Calculated properties

DFT (LDA) predicts that wurtzite beryllium oxide (+3.6% shear strain between [11-20] and [1-100]) has a calculated band gap of 7.57 eV. Experimentally, unstrained BeO (wurtzite, P63mc) has a band gap of 10.6 eV.

r2SCAN+D3(BJ) gives orthorhombic nitrogen (space group Cmcm) (at 4.5 GPa) a calculated band gap of 6.63 eV. Experiment gives N2 (Pa-3) an optical gap of 8.5 eV (film, 6 K, VUV absorption).